Computed values

We ran r²SCAN on rock-salt scandium(III) nitride (Fm3̄m, cubic) and found that its computed VBM–CBM gap is 0.3 eV. Measurements on it find a band gap of 1.2 eV (rock salt, ARPES).